First-principles data

According to PET-OMat-S+D3(BJ) (machine-learned potential), CdZnO2 (P3m1) has a bulk modulus of 110 GPa. At the PET-MAD-S 1.6 (machine-learned potential) level, hexagonal Sr2Ag2AsSb (P-6m2) shows a bulk modulus of 48 GPa. According to GGA-PBEsol, alpha-elemental tantalum has a bulk modulus of 208 GPa. Measurements on it find a bulk modulus of 200 GPa (300 K). According to PET-MAD-S 1.6 (machine-learned potential), trigonal GaAlSb2 (P3m1) has a bulk modulus of 51 GPa. At the GGA-PBE level, tetragonal SnCSi6 (P-42m) shows a bulk modulus of 90 GPa. At the PET-OMat-S (machine-learned potential) level, tetragonal Mn3Co3Ni2N2 (P-4m2) shows a bulk modulus of 109 GPa. At the GGA-PBEsol level, TiPtSi (F-43m) shows a bulk modulus of 180 GPa. At the PET-OMat-S (machine-learned potential) level, tetragonal Ru2Co2Cu3Al7 (P4mm) shows a bulk modulus of 149 GPa. According to PET-OMat-S (machine-learned potential), MnFeCoNi9 (Amm2) has a bulk modulus of 177 GPa. At the GGA-PBEsol level, zinc-blende aluminium arsenide shows a bulk modulus of 72 GPa. Experiment gives it a bulk modulus of 74 GPa (X-ray diffraction in a diamond anvil cell). According to GGA-PBE, LaZnSbS (P4/nmm) has a bulk modulus of 37 GPa. According to PET-OMAD-S+D3(BJ) (machine-learned potential), hexagonal KSnAs (P63mc) has a bulk modulus of 32 GPa. At the PET-OMat-S (machine-learned potential) level, rhombohedral HfVO4 (R-3m) shows a bulk modulus of 250 GPa. According to PET-MAD-S 1.6 (machine-learned potential), TaSiC2 (P63mc) has a bulk modulus of 207 GPa. At the GGA-PBE level, Sn3GeO8 (P2/m) shows a bulk modulus of 180 GPa. According to MACE-MPA-0 (machine-learned potential), rhombohedral SrNb3O6 (R3m) has a bulk modulus of 146 GPa. At the MACE-MPA-0 (machine-learned potential) level, hexagonal CrSn2 (P6422) (remark: not the ground state) shows a bulk modulus of 42 GPa. According to PET-OMAD-S (machine-learned potential), monoclinic Y6AlGaN8 (C2/m) has a bulk modulus of 173 GPa. According to DFT-LDA, monoclinic Hg4SSe3 (Cm) has a bulk modulus of 58 GPa. At the rev-vdW-DF2 level, trigonal TaSnPtS6 (P3m1) shows a bulk modulus of 47 GPa. At the r²SCAN level, cubic RhMg (Pm-3m) (at the lattice parameters of RhAl) shows a bulk modulus of 208 GPa. According to PET-OMat-S (machine-learned potential), HfTiB2 (P21/m) has a bulk modulus of 185 GPa. According to PET-OMAD-S+D3(BJ) (machine-learned potential), trigonal InAl5P6 (P3m1) has a bulk modulus of 84 GPa. At the GGA-PBE level, GeHf2O6 (C2) shows a bulk modulus of 9 GPa.